Calculated properties

cesium gold bromide (Cs<sub>3</sub>AuBr<sub>2</sub>) (I4/mmm) / rev-vdW-DF2 / theoretical smallest direct gap: 2.748 eV
magnesium mercury zinc selenide (Mg<sub>2</sub>HgZn<sub>3</sub>Se<sub>6</sub>) (P3m1) / PBEsol / lowest optical phonon at the zone centre (negative if imaginary): 21.11 cm⁻¹ / mean lattice thermal conductivity at 300 K: 2.703 W/(m K) / lattice thermal conductivity across the c axis at 300 K: 3.570 W/(m K) / mean lattice thermal conductivity at 300 K with a single isotope of each element: 2.804 W/(m K)
magnesium cadmium zinc oxide (MgCd<sub>2</sub>Zn<sub>4</sub>O<sub>7</sub>) (R3m) / HSE03 / theoretical smallest direct gap: 1.474 eV
Zn<sub>2</sub>GeO<sub>4</sub> (zinc germanate) (I-42m) / PBEsol (remark: without LO-TO splitting) / highest zone-center phonon frequency: 728 cm⁻¹ [measured: Zn2GeO4 (R-3): highest zone-centre phonon = 802 cm⁻¹ (micro-Raman)]